At the r²SCAN+U level, La4V3SiO16 (space group C2) (remark: the magnetic order is undecided) shows a largest atomic moment of 0.34 μB, a magnetisation of 0.03 T and a lead of parallel spins over the best other order of 0.0 meV per magnetic atom.

At the r²SCAN level, the Ga3Pt6Er(0001) surface (space group No. 167) (another cut) shows a surface energy of 1.1 J/m2.

At the r²SCAN+U level, VNi16Si7O32 (space group No. 215) shows a calculated band gap of 1.1 eV.

At the r²SCAN level, BeSiN2 (space group P-4m2) shows a bulk modulus of 247 GPa.

At the RPBE level, ScLuSeS (space group No. 160) shows an adsorption energy of N by RPBE of -1.20 eV.

At the r²SCAN level, zinc-blende gallium mononitride (space group No. 216) shows a volume of 11 Å³/atom. In experiments on GaN (P63mc), the volume is 11.52 Å³/atom (diffraction).

According to r²SCAN, TiGeSb (space group No. 129) has a shear modulus of 85 GPa and a Young's modulus of 202 GPa.

According to r²SCAN+U, double perovskite strontium nickel molybdate (space group No. 87) has a shear modulus of 61 GPa and a Young's modulus of 160 GPa.

According to r²SCAN+U, W2NbO8 (space group No. 19) has a density of 6.41 g/cm³ and an energy above competing phases of 26 meV/atom.

According to HSE06, Ga7MnCuAg7O8S8 (space group No. 1) has a calculated band gap of 0.8 eV.

At the NEVPT2 level, magnesium ditantalate (space group No. 150) shows an energy of Ni²⁺'s ³T2 band of 0.73 eV, an energy of Ni²⁺'s ³T1(F) band of 1.27 eV and an energy of Ni²⁺'s ³T1(P) band of 2.98 eV.

At the r²SCAN level, W2TiO6 (space group No. 14) (no spin) shows a density of 8.77 g/cm³ and a cohesive energy of 6.65 eV/atom.

At the PBEsol level, AlInRhZr7 (space group No. 123) shows a bulk modulus of 114 GPa.

At the r²SCAN+rVV10 level, TiTl4O4 (space group No. 82) shows a volume of 21 Å³/atom.

According to r²SCAN, Pt8Rh4Li6Ge3Si3 (space group No. 12) has a magnetic moment of 0.0 μB/atom.

At the r²SCAN level, calcium metaniobate (space group No. 14) shows a hole self-trapping energy of 0.71 eV and a depth of the self-trapped hole's level of 1.96 eV.

At the r²SCAN level, the (100) surface of FeAl (space group P4/mmm) shows a surface energy of 2.3 J/m2.

At the r²SCAN level, V4SrBaN8 (space group No. 162) shows a formation energy of -1.2 eV/atom.

At the r²SCAN+rVV10 level, Sr3GeO (space group No. 62) shows a density of 4.59 g/cm³, an energy above competing phases of -22 meV/atom and a cohesive energy of 4.18 eV/atom.

According to HSE06, BaCu2O5As (space group No. 19) has a calculated least direct gap of 3.12 eV.

According to r²SCAN, ScAlB2O6 (space group No. 148) has a density of 3.53 g/cm³, an energy above competing phases of -1 meV/atom and a cohesive energy of 6.80 eV/atom.

At the r²SCAN+rVV10 level, neutral V_Te in In2Ag2Te3S (space group No. 5) shows a change of the net moment by a vacancy of 0.00 μB.

At the r²SCAN+U+rVV10 level, CrCoCl6 (space group No. 146) shows a formation energy of -1.1 eV/atom.

At the r²SCAN level, NiFeSi2 (space group No. 4) shows a bulk modulus of 202 GPa.